Calculated properties

compound & symmetry & case & theory & remark & result & experiment \\
\hline
AlCaN$_3$Si & Cc & - & BLYP & - & lattice parameter a 9.959 Å; b 5.723 Å; unit cell dimension c 5.109 Å; lattice angle β 90.05 deg & - \\
chalcopyrite CdSnAs2 & I-42d & - & HSEsol & - & lattice parameter a 6.079 Å; unit cell dimension c 11.908 Å & a = 6.094, c = 11.918 Å (chalcopyrite, x-ray diffraction) \\
Nb3Au & Pm-3n & - & r2SCAN & - & spin contribution to the Nb magnetic moment 0.14 μB & - \\
orthorhombic Ag$_8$S$_6$Si & - & - & B3LYP & it relaxed far from the starting structure & formation energy per atom -0.32 eV per atom & - \\
γ-AlTi & - & - & r2SCAN+D3 & - & bulk modulus B 126 GPa & AlTi (γ, P4/mmm): bulk modulus 110 GPa (298 K) \\
double perovskite Cl$_6$Cs$_2$FeNa & - & - & revPBE+D3 & - & volume 28.4 Å³ per atom & volume 27.64 Å³/atom (300 K, diffraction) \\
CsBi$_3$Se$_5$ (cesium bismuth selenide) & Pnma & structure relaxed with r2SCAN+rVV10 & r2SCAN+rVV10 with independent particles and HSE06's gap, where absorption reaches 1 per μm & by direct transitions alone, 0.16 eV above the indirect gap & calculated optical bandgap 1.64 eV & - \\
galenobismutite (Bi$_2$PbS$_4$) & - & - & r2SCAN+rVV10 & - & cohesive energy per atom 3.45 eV per atom & - \\
zinc-blende CdTe & F-43m & - & MS2 & - & long-wavelength transverse optical (TO) phonon frequency 137 cm^-1 & zone-centre TO phonon 140 cm⁻¹ (zincblende, 300 K, FIR reflectivity and Raman) \\
Ce-Pd-Bi compound Ce$_3$Pd$_3$Bi$_4$ & I-43d & - & r2SCAN+D3 & - & lattice parameter a 10.029 Å & a = 10.052 Å (X-ray diffraction) \\
NaSmP2S6 & P21/c & - & rev-vdW-DF2 & - & volume 21.7 Å³ per atom & volume 21.80 Å³/atom (diffraction) \\
γ-CsI$_3$Pb & Pnma & - & LAK & - & lattice parameter a 9.263 Å; b 12.672 Å; unit cell dimension c 8.531 Å & a = 10.434, b = 4.79, c = 17.761 Å (293 K, diffraction, on the paper's own axes) \\
Ru2VGe & Fm-3m & - & revPBE+D3 & - & spin contribution to the V magnetic moment 0.87 μB & - \\
Ruddlesden-Popper Sr2TiO4 & I4/mmm & on the r2SCAN structure & CAM-B3LYP & - & calculated E$_g$ 6.62 eV & band gap 3.52 eV (powder, 295 K, diffuse reflectance) \\
perovskite KNiF3 & Pm-3m & - & rev-vdW-DF2 & - & bulk modulus B 83 GPa & bulk modulus 85.07 GPa (cubic perovskite, 298 K, adiabatic, from single-crystal elastic constants, ultrasonic pulse) \\
EuPd$_2$Si$_2$ (europium palladium silicide) & I4/mmm & - & r2SCAN & without LO-TO splitting & ω$_{max}$(Γ) 353 cm^-1 & highest zone-centre phonon 339 cm⁻¹ (tetragonal ThCr2Si2-type, single crystal, 300 K, Raman scattering) \\
CdI2-type VCl2 & P-3m1 & - & LDA & in its own antiferromagnetic order & magnetization M 0.00 μ_B/atom & - \\
TiCl$_4$ (titanium chloride) & P2$_1$/c & - & PBE & - & lattice parameter a 10.910 Å; b 7.153 Å; unit cell dimension c 10.890 Å; lattice angle β 102.47 deg & - \\
fluorite CeO$_2$ & - & - & r2SCANh & - & lattice parameter a 5.416 Å & a = 5.41 Å (fluorite, X-ray diffraction) \\
Sc5Ge3 & P63/mcm & - & PET-MAD (a learned potential that was trained on r2SCAN), at its own relaxed structure and not DFT's & - & volume 20.0 Å³ per atom & - \\
half-Heusler HfPdSn & F-43m & - & vdW-DF2 & - & calculated direct gap E$_g$^dir 1.16 eV & - \\
low-temperature GeS$_2$ & Fdd2 & - & PET-OMATPES (a learned potential that was trained on r2SCAN), at its own relaxed structure and not DFT's & - & volume 26.6 Å³ per atom & volume 24.82 Å³/atom (diffraction) \\
A15 Nb3Ge & Pm-3n & - & r2SCAN & - & volume 17.0 Å³ per atom & volume 17.25 Å³/atom (diffraction) \\
orthorhombic I & - & - & r2SCAN+D4 & - & calculated direct gap E$_g$^dir 1.34 eV & band gap 1.3 eV \\